Computed values

| Compound | Space group | Case | Theory | Remark | Result | expt. |
|---|---|---|---|---|---|---|
| HfC | P63/mmc | - | rSCAN | doubtful: it includes the strain energy of another functional's geometry | energy relative to the P63mc (form 1) phase -296.7 meV/atom | - |
| tetragonal Na3Ag3O2I2 | P-4m2, #115 | - | GGA-PBEsol | - | bulk modulus B_0 46 GPa | - |
| cubic strontium titanium oxide | - | under biaxial strain of +0.5% in the (001) plane | GGA-PBE | without LO-TO splitting | highest Γ-point phonon frequency 509 cm⁻¹ | unstrained SrTiO3 (cubic perovskite, Pm-3m): highest zone-centre phonon = 546.1 cm⁻¹ (single crystal, 300 K, FTIR reflectivity) |
| molybdenum(IV) selenide | - | 2D slab, uniaxial strain ε_yy = +1.2%, y in-plane and ⊥ shortest lattice vector | PET-OMat-S (machine-learned potential) | without LO-TO splitting | highest Γ-point phonon frequency 345 cm⁻¹ | - |
| monoclinic ordered Bi2S1.5Te1.5 | Cm, #8 | under biaxial strain of +0.8% in the (100) plane | PBE+D3(BJ) | - | calculated band gap 0.43 eV | unstrained Bi2S1.5Te1.5 (alloy, R-3m): band gap = 0.2 eV (ARPES at 10-80 K) |
| tetragonal RuPt | P4/mmm, #123 | under biaxial strain of +1.6% in the (001) plane | LDA | - | density of states within about 0.2 eV of the Fermi energy 1.326 states/eV per atom; mean Fermi velocity ⟨v_F⟩ 4.851 10⁵ m/s; mean biaxial stress (tension positive) 7.017 GPa | - |
| monoclinic CoNi3Si8 | C2/m, #12 | - | GGA-PBEsol | - | unit-cell edge length a 12.56 Å; b lattice parameter 3.793 Å; cell length c 6.546 Å; mass density 4.973 g/cm³; average nearest-neighbor distance 2.301 Å; conventional-cell β 100.2 ° | - |
| trigonal ordered Mg0.5Cd0.5Se | P3m1, #156 | P3m1 ordering, 12% unlike pairs | GGA-PBEsol | doubtful: it includes the strain energy of another functional's geometry | E_f -0.86 eV per atom | - |
| tetragonal thorium digermanide | I41/amd, #141 | (001) plane strained biaxially by -2.25%, remaining dimensions unchanged | revTPSS | - | density of states within about 0.2 eV of the Fermi energy 0.471 states/eV per atom | - |
| thortveitite-type YDS | - | +3% axial strain along [001] at fixed cross-section | HSE06@PBE | - | calculated band gap 6.62 eV | - |
| K5Sr2P3 | Fmmm | - | GGA-PBE | - | calculated band gap 0.44 eV | - |
| Ti2InN MAX phase | - | under uniaxial strain of -0.75% in the [11-20] direction | r²SCAN | - | density of states within about 0.2 eV of the Fermi energy 0.515 states/eV per atom; strain-induced change in total energy 0.582 meV/atom; tension-positive uniaxial stress -1.747 GPa | - |
| Sr2FeCuO6 | Fm-3m | -1.2% uniaxial strain along [111] | GGA-PBEsol | - | density of states within about 0.2 eV of the Fermi energy 0.423 states/eV per atom; spin polarisation near the Fermi level -36.12 %; maximum spin magnetic moment on a single atom 2.302 Bohr magnetons; strain-induced change in total energy 1.172 meV/atom | - |
| trigonal In6PAs5 | P3m1, #156 | under biaxial strain of -2.4% in the (0001) plane | HSE | - | calculated band gap 0.56 eV | - |
| tetragonal PbY2ZrO6 | I-42m, #121 | - | GGA-PBEsol | - | harmonic mean of the directional hole effective masses 1.559 m_e | - |
| cubic InPtAgGa | F-43m, #216 | - | SCAN | doubtful | density of states within about 0.2 eV of the Fermi energy 0.305 states/eV per atom | - |
| trigonal KZnErH6 | P3m1, #156 | - | MACE-MPA-0 (machine-learned potential) | not the ground state | E_f -0.20 eV per atom | - |
| monoclinic NbVMoO8 | Cm, #8 | - | GGA-PBEsol | - | calculated smallest direct gap 1.580 eV | - |
| tetragonal AgCuIn | I4mm, #107 | - | GGA-PBEsol | - | E_f 0.03 eV per atom | - |
| tetragonal ordered ZnGe1.5Sn1.5O4 | P4mm, #99 | cell parameters taken from Zn2Cd3Sn3O8 | HSE | - | calculated band gap 2.03 eV | - |
| orthorhombic ZrNb3Si2Ge2 | Pmm2, #25 | - | GGA-PBE | - | density of states within about 0.2 eV of the Fermi energy 0.543 states/eV per atom | - |
| trigonal ordered Sn0.125Si0.875C | P3m1, #156 | under biaxial strain of -0.8% in the (0001) plane | GGA-PBE | - | atomic volume 11.0 Å^3/atom | - |
| cubic ZrCd2 | Fd-3m, #227 | cell parameters taken from ZrZn2 | LDA | - | density of states within about 0.2 eV of the Fermi energy 1.192 states/eV per atom | - |
| trigonal HfWN2 | P3m1, #156 | - | PET-OMat-S (machine-learned potential) | - | bulk modulus B_0 207 GPa | - |